Computed values

| Compound | Space group | Case | Method | Remark | Result | measured |
|---|---|---|---|---|---|---|
| CuBS2 | I-42d | +1.5% uniaxial strain along [001] | DFT-HSE06 | - | calculated energy gap 2.89 eV | unstrained CuBS2 (I-42d): band gap = 3.61 eV (powder, UV-Vis diffuse reflectance) |
| Ba2ScO3F | P4/nmm | - | SevenNet-l3i5 (machine-learned potential) | - | Hill shear modulus 39.71 GPa; Young's modulus E in the Hill approximation 101.7 GPa; elastic constant C11 140.0 GPa; elastic constant C12 54.92 GPa; elastic constant C13 49.53 GPa; elastic constant C33 111.8 GPa | - |
| orthorhombic Ti3Pb intermetallic | Cmcm | - | DFT (LDA) | - | DOS near EF (about ±0.4 eV) 1.288 states/eV per atom | - |
| Ba3Sr5Sn16 | Pm | - | AM05 | doubtful: it includes the strain energy of another functional's geometry | ΔE_mix vs. Pnma BaSn2 and Pnma SrSn2 15.44 meV atom⁻¹ | - |
| RbAsH2 | Cm | on the lattice of CsAsH2 | DFT-r2SCAN | without LO-TO splitting | highest phonon wavenumber at q = 0 (without LO–TO splitting) 2143 cm⁻¹ | - |
| orthorhombic SrCaAuZn intermetallic | Amm2 | - | PET-OMAD-S (machine-learned potential) | without LO-TO splitting | highest phonon wavenumber at q = 0 (without LO–TO splitting) 164 cm⁻¹ | - |
| cubic TaNb intermetallic | Fd-3m | - | PET-OMat-S (machine-learned potential) | without LO-TO splitting | highest phonon wavenumber at q = 0 (without LO–TO splitting) 190 cm⁻¹ | - |
| trigonal ScGaAl2N4 (scandium gallium aluminum nitride) | P3m1 | under uniaxial strain of -1.5% in the [0001] direction | mBEEF | - | mean atomic volume 11.5 Å^3/atom | - |
| rhombohedral Pb2Cd2S3Se | R-3m | sheared by +3.6% between the [1-100] and [0001] axes | DSH+SOC | - | calculated energy gap 0.80 eV | - |
| Hf3Sc2Zn | P4/mmm | - | DFT (LDA) | - | DOS near EF (about ±0.2 eV) 1.035 states/eV per atom | - |
| hexagonal TiTaCu2 intermetallic | P-6m2 | - | DFT-HSE06 | - | DOS near EF (about ±0.2 eV) 0.723 states/eV per atom | - |
| Zr2TaMo3 | P2/m | - | DFT-PBEsol | - | bulk resistivity at room temperature 20.3 micro-ohm cm | - |
| monoclinic InGaS2 (indium gallium sulfide) | Cm | - | PET-OMAD-S+D3(BJ) (machine-learned potential) | doubtful: it relaxed to a cell whose proportions differ from the given one's by over 8% | mean atomic volume 19.7 Å^3/atom | - |
| RbIn2 | Imma | - | DFT-r2SCAN | doubtful: two programs disagree under PBEsol | cell length c 8.606 Å | - |
| monoclinic Sr2Ca2MgCdAs2Sb2 | Cm | - | DFT-PBEsol | - | longitudinal wave velocity of the polycrystalline aggregate 4.005 km/s; shear sound speed (polycrystalline) 2.316 km/s; ΘD (elastic) 250.4 K | - |
| tetragonal HfTa2Ru3 intermetallic | P4/mmm | - | DFT-HSE06 | - | calculated energy gap 0.00 eV | - |
| monoclinic PtSeTe | P21/m | - | rVV10 | - | DOS near EF (about ±0.4 eV) 0.364 states/eV per atom | - |
| tetragonal VPdNi2Ge2 (vanadium palladium nickel germanide) | P4mm | at 15 GPa | DFT-HSE06 | - | DOS near EF (about ±0.2 eV) 0.436 states/eV per atom | - |
| tetragonal Sc3MgGa2 intermetallic | P4/mmm | - | PET-OMAD-S (machine-learned potential) | - | ΔEf -0.45 eV atom⁻¹ | - |
| wolframite indium tantalate | P2/c | under uniaxial strain of -1% in the [010] direction | DFT-r2SCAN | - | E(ε) − E(0) 0.647 meV atom⁻¹; uniaxial stress (+ tensile, − compressive) -1.716 GPa | - |
| rhombohedral Ba2CuO2F | R-3m | -1% (0001) biaxial strain | DFT-HSE06 | - | calculated energy gap 3.92 eV | - |
| cubic LiZrPdAl intermetallic | F-43m | - | vdW-DF-cx | - | mean atomic volume 15.9 Å^3/atom | - |
| In5Ga2As3Bi4 | R3m | - | DFT-r2SCAN | metallic, and in good metals electrons carry most of the heat; the lattice part leaves out scattering by electrons, so may be too high | softest optical mode frequency at q = 0 (negative if unstable) 17.71 cm⁻¹; κL,c(300 K) 1.526 W/(m·K) | - |
| rhombohedral La3N2 (lanthanum nitride) | R-3m | - | HSE06+D3(BJ) | - | mean atomic volume 21.6 Å^3/atom | - |